First-principles data

- monoclinic sodium copper fluoride (Na$_{3}$CuF$_{5}$) (space group #15): r2SCAN meta-GGA (remark: the magnetic order is undecided) magnetic moment per atom 0.1 Bohr magnetons per atom
- RbBiF6 (space group R-3): PBE0 magnetic moment per atom 0.0 Bohr magnetons per atom
- CaYAlO4 (space group Cmc21): r2SCAN meta-GGA magnetic moment per atom 0.0 Bohr magnetons per atom
- orthorhombic titanium(III) oxide (space group #71): DFT (PBEsol) magnetic moment per atom 0.0 Bohr magnetons per atom
- rhombohedral magnesium titanium bromide (MgTiBr$_{4}$) (space group #166): r²SCAN+rVV10 magnetic moment per atom 0.0 Bohr magnetons per atom
- cubic scandium ruthenium arsenide (Sc$_{4}$Ru$_{7}$As$_{6}$) (space group #229): r2SCAN meta-GGA (remark: the magnetic order is undecided) magnetic moment per atom 0.0 Bohr magnetons per atom
- beta-sodium ferrite: PBE0 magnetic moment per atom 0.0 Bohr magnetons per atom; vs experiment: NaFeO2 (R-3m): saturation moment per atom = 1.25 μB (in a saturating field, pulsed-field magnetization to 25 T)
- orthorhombic PbLuO$_{2}$F (space group #62): r²SCAN+rVV10 magnetic moment per atom 0.0 Bohr magnetons per atom
- tetragonal YbIrIn$_{5}$ intermetallic (space group #123): r2SCAN meta-GGA magnetic moment per atom 0.0 Bohr magnetons per atom
- orthorhombic Cu$_{2}$BeSiSe$_{4}$ (space group #31): r2SCAN meta-GGA magnetic moment per atom 0.0 Bohr magnetons per atom
- cubic iron vanadate (space group #216): r²SCAN+U magnetic moment per atom 0.0 Bohr magnetons per atom
- orthorhombic barium gallium hydride (BaGaH$_{5}$) (space group #31): r2SCAN meta-GGA magnetic moment per atom 0.0 Bohr magnetons per atom